Calculated properties

PbZrO3 (Amm2, no. 38), +1.6% biaxial (010) strain at constant perpendicular cell length; DFT-r2SCAN; calculated energy band gap 3.13 eV
spinel CdCr2S4 (Fd-3m), spins alternating (001) planes; DFT-PBE (remark: doubtful: it includes the strain energy of another functional's geometry); energy difference ΔE relative to the ferromagnetically initialised solution 48.54 meV per Cr atom
YCd2InO5 (P6_3/mmc, no. 194); SevenNet-0 (machine-learned potential); c44 28.27 GPa; Hill-averaged Poisson ratio 0.373; polycrystalline longitudinal sound velocity 5.178 km s⁻¹; polycrystalline transverse sound velocity 2.330 km s⁻¹; θ_D^el 312.3 K
Bi2FeAlO6 (R3), +2.4% biaxial strain in the (11-20) plane; revTPSS (remark: doubtful); electron effective mass m* 4.69 m_0
In3PAs2 (I-4m2); DFT (LDA); atomic volume 26.6 Å^3/atom
NiAs-type PtBi; DFT-r2SCAN; volumetric mass density 14.56 g/cc; average nearest-neighbor distance 2.828 Å; lattice parameter a 4.383 Å; cell length c 5.542 Å; mean distance d_avg of the 6 nearest atoms from the Bi site 2.885 Å [experimental value: a = 4.315, c = 5.49 Å (NiAs type, powder, 298 K, X-ray diffraction)]
CdPbTe2 (P-4m2), on the lattice of CdHgTe2; DFT-PBEsol (remark: doubtful: the gap is so narrow that the bands may be inverted); electron effective mass m* 0.23 m_0
NaAu2 (Fd-3m, no. 227), P = 2.5 GPa; DFT-PBEsol; atomic volume 19.6 Å^3/atom [experimental value: NaAu2 (Fd-3m) at ambient pressure: volume = 20.16 Å³/atom (diffraction)]
ordered Ge0.25Si0.75O2 (Fmm2, no. 42), P = 3 GPa; DFT-PBEsol (remark: doubtful); orientationally averaged effective hole mass (harmonic average) 1.608 m_0
LuAl3O6 (R3, no. 146); SevenNet-l3i5 (machine-learned potential); formation energy per atom -3.12 eV per atom
c-BN, P = 1.5 GPa; r²SCAN+D3(BJ); atomic volume 5.8 Å^3/atom [experimental value: BN (F-43m) at ambient pressure: volume = 5.91 Å³/atom (diffraction)]
Ag2Cu2SeTe (P4mm); DFT-PBEsol; atomic volume 18.1 Å^3/atom